DFT results

r²SCAN+rVV10 gives a Se dopant on a N site (site 3 of 3) in Y2C3N6 (space group C2/m, No. 12) (1 in 18) a substitution energy of 4.03 eV.
r²SCAN+rVV10 predicts that Rb2MgCl2Br2(100) surface (space group I4/mmm, No. 139) (12.5 Å film) has an ionization potential of 6.00 eV.
r2SCAN meta-GGA gives the (001) surface of SiO2 (space group P21/c) (4.1 Å film) an electron affinity of 2.27 eV. As measured, SiO2 (amorphous) has an electron affinity of 0.9 eV (298 K).
DD-r²SCANH gives Sr2SiS4 (space group P21/m) a theoretical widest gap near the Fermi level of 4.811 eV and a theoretical gap between filled and empty levels of 4.811 eV. When Sr2SiS4 (P21/m) is measured, the optical gap is 4.35 eV (roughly, the onset of absorption, at an unstated temperature, by diffuse reflectance, on a powder).
HSE12s gives Fe5Sn(110) surface (space group C2/m, No. 12) (14.2 Å film) a work function of 3.57 eV.
GAM gives Mg6SSe5 (space group C2/m, No. 12) a volume of 20.9 Å³ per atom.
WC predicts that Hg substituting for Cd (site 2 of 3) in MgCd7S8 (space group P3m1) (1 in 14) has a theoretical widest gap near the Fermi level of 1.091 eV and a theoretical gap between filled and empty levels of 1.091 eV.
HSE06 hybrid DFT predicts that neutral interstitial H in SnSSe (space group R3m, No. 160) (24-atom cell) has a theoretical widest gap near the Fermi level of 1.031 eV and a theoretical gap between filled and empty levels of 0.000 eV. When SnSSe (alloy, P-3m1) is measured, the band gap is 1.59 eV (nanostructure, diffuse reflectance).
MACE-MPA-0 (machine-learned potential) gives Mg3Zn3S4Se2 (space group Cm, No. 8) a shear modulus (Hill average) of 22.83 GPa, a Young's modulus (Hill average) of 60.43 GPa and a Poisson's ratio (Hill average) of 0.324.
r²SCAN+rVV10 gives a neutral Ta-on-Nb antisite defect in ordered Ta0.5Nb0.5W3 (space group P4/mmm, No. 123) (32-atom cell) a density of states within about 0.4 eV of the Fermi level of 0.382 states/eV per atom.
HSE06 hybrid DFT gives a Ta dopant on a Nb site in ordered NbGa1.5Al1.5 (space group P-4m2, No. 115) (1 in 8) a theoretical gap between filled and empty levels of 0.000 eV.
HSE06 hybrid DFT gives K4Sc2In2PO7 (space group P1, No. 1) (middle pair) a theoretical widest gap near the Fermi level of 2.432 eV, a theoretical gap between filled and empty levels of 2.432 eV and an interaction energy of the pair (negative for attraction) of -2.627 eV.
HSE12s predicts that a neutral N vacancy (5-fold site) in Ca2VN3 (space group Cmc21) (36-atom cell) has a theoretical gap between filled and empty levels of 1.688 eV, a net spin moment of the cell of 1 μB and a largest spin moment on one atom of 0.916 μB.
CHGNet 0.3.0 (machine-learned potential) predicts that L10 NiFe(110) surface (8.7 Å film) has a surface energy of 1.36 J/m².
HSE06 hybrid DFT predicts that Fe substituting for Co in CaCo2SiP (space group I4mm) (1 in 10) (remark: doubtful: it includes the strain energy of another functional's geometry) has a substitution energy of 0.83 eV.
DFT-LDA gives the neutral In vacancy (site 4 of 7) in ordered In0.875Al0.125P0.125As0.875 (space group Pmm2, No. 25) (32-atom cell, from the pure elements) (remark: doubtful: it includes the strain energy of another functional's geometry) a defect formation energy of 3.79 eV.